Calculations on Ga4TeSe2S (P3m1) with PBE+D3 yield a hole mass (harmonic mean over directions) of 0.240 m_e.

Calculations on tetragonal Ag$_{2}$CuAl$_{2}$ (I4/mmm) (at the lattice parameters of Co$_{2}$CuAl$_{2}$) with revPBE yield a density of states within about 0.2 eV of the Fermi level of 0.199 states/eV per atom.

With PBEsol, we obtain for Mg4TiSiO8 (F-43m) a formation energy of -2.9 eV/atom.

With PW91, we obtain for a 2D sheet of NbMoS$_{4}$ (uniaxial strain ε$_{yy}$ = +2%, y in-plane and ⊥ shortest lattice vector) a calculated band gap of 0.0 eV.

Calculations on Ge2ZrTiO6 (Pmm2) with r2SCAN yield an electron effective mass of 0.44 m_e.

Calculations on orthorhombic Co$_{2}$PtPd (Pmmm) ((001) biaxial strain, ε = +1.5%) with PBE yield a density of states within about 0.2 eV of the Fermi level of 1.129 states/eV per atom, a mean Fermi velocity of 3.194 10⁵ m/s, a spin polarisation near the Fermi level of -67.89 % and a largest spin moment on one atom of 1.890 μB.

With PBE, we obtain for rhombohedral In$_{5}$P$_{3}$As$_{2}$ (R3m) a density of 4.898 g/cm³, a mean distance to the nearest neighbour of 2.605 Å, a lattice constant a of 4.278 Å, a lattice constant c of 52.41 Å and a mean distance from the In site to its 4 nearest neighbours of 2.621 Å.

Calculations on a 2D sheet of In$_{2}$SeS (strained +2.4% along both in-plane axes) with PBEsol (remark: doubtful) yield an electron affinity of 4.8 eV.

Calculations on orthorhombic Cu$_{6}$InSn (Pmm2) with PBE yield a density of states within about 0.2 eV of the Fermi level of 0.360 states/eV per atom.

Calculations on monoclinic Nb$_{2}$TiRe (P2/m) with BLYP yield a density of states within about 0.2 eV of the Fermi level of 1.010 states/eV per atom and a mean Fermi velocity of 4.152 10⁵ m/s.

With r2SCAN, we obtain for KYIn2Sb2 (Pmm2) (at 3 GPa) (remark: doubtful) a density of states within about 0.2 eV of the Fermi level of 0.221 states/eV per atom.

With PBEsol, we obtain for tetragonal Zr$_{2}$N$_{2}$O (I4/mmm) (remark: doubtful) a hole mass (harmonic mean over directions) of 0.743 m_e.

With PBE, we obtain for tetragonal Cu$_{2}$GaAlTe$_{4}$ (I$\bar{4}$) (uniaxial strain ∥ [100]: -1.2%) a hole mass (harmonic mean over directions) of 0.154 m_e, an energy relative to the unstrained cell of 0.558 meV/atom and a uniaxial stress, positive in tension of -0.506 GPa.

Calculations on GeSc4Te7 (P-3m1) with rev-vdW-DF2 yield an electron effective mass of 0.59 m_e.

Calculations on rhombohedral Al$_{2}$AsSb (R3m) ((11$\bar{2}$0) biaxial strain, ε = +2%) with LDA yield an energy relative to the unstrained cell of 8.336 meV/atom and a mean in-plane stress, positive in tension of 2.557 GPa.

With r2SCAN, we obtain for MgSO4 (Cmcm) (-0.5% biaxial strain in the (001) plane) an electron effective mass of 0.50 m_e.

Experimentally, unstrained MnPS3 (layered MPS3 structure, C2/m) has a band gap of 2.94 eV (5 K, optical). Calculations on MnPS3 (C2/m) (-1.5% biaxial strain in the (001) plane) with LDA yield a calculated band gap of 0.7 eV.

Calculations on cubic Li$_{3}$SbTe$_{4}$ (Pm$\bar{3}$m) with PBEsol yield a formation energy of -0.3 eV/atom.

Calculations on orthorhombic In$_{2}$Ga$_{2}$AlN$_{5}$ (Imm2) with GFN1-xTB (tight binding) yield a volume of 14 Å³/atom.

As measured, unstrained SnS2 (P-3m1) has a static permittivity of 6.2 (along c, infrared reflectivity). Calculations on cubic SnS$_{2}$ (Fd$\bar{3}$m) ((001) biaxial strain, ε = +0.5%) with PBE (remark: doubtful) yield a static dielectric constant of 14.

With PBEsol, we obtain for rhombohedral NaTiO$_{2}$ (R3m) a density of states within about 0.2 eV of the Fermi level of 0.451 states/eV per atom and a mean Fermi velocity of 3.434 10⁵ m/s.

Calculations on SnGeSiS6 (Cc) (at 3 GPa) with PBE0@PBE yield a calculated smallest direct gap of 3.416 eV.

With GFN1-xTB (tight binding), we obtain for SiGe (Pmma) (+2.4% biaxial strain in the (100) plane) an energy relative to the unstrained cell of 12.11 meV/atom and a mean in-plane stress, positive in tension of 3.366 GPa.

Calculations on rhombohedral TaRu (R$\bar{3}$m) with PW91 yield a calculated band gap of 0.0 eV.